DFT results

In the lab, LiGaSe2 (I-42d) shows a band gap of 3.4 eV (powder, optical band gap). DD-RSH-CAM with spin-orbit coupling predicts that chalcopyrite LiGaSe2 has a theoretical energy band gap of 3.8 eV.